Computed values

## BaSrCl4 in P4/nmm, 2 + 2 superlattice
PET-MAD-S 1.6 (machine-learned potential) results
V/N: 30.7 Å3/atom

## ZnCs2F5 in No. 123
MACE-MPA-0 (machine-learned potential) results
V/N: 24.8 Å3/atom

## MoP2 in No. 227
r2SCAN results
enthalpy of formation: 0.52 eV/atom

## Ru2W2Ta in No. 139
HSE06 results
remark: doubtful: it includes the strain energy of another functional's geometry
enthalpy of formation: 0.10 eV/atom

## AgHg2AlTe4 in I-42m
HSE06 results
calculated minimum direct band gap: 0.913 eV

## Cu2SmGe2 in No. 139
WC results
remark: not the ground state
magnetic moment: 1.13 μB per atom

## half-Heusler RhTiSb
HSE06 results
average electron effective mass: 0.98 m_e

## roquesite (InCuS2), ε_biax = -3% in the (001) plane
PET-MAD-S 1.6 (machine-learned potential) results
V/N: 20.7 Å3/atom
lab value: unstrained InCuS2 (I-42d): volume 21.04 Å³/atom (diffraction)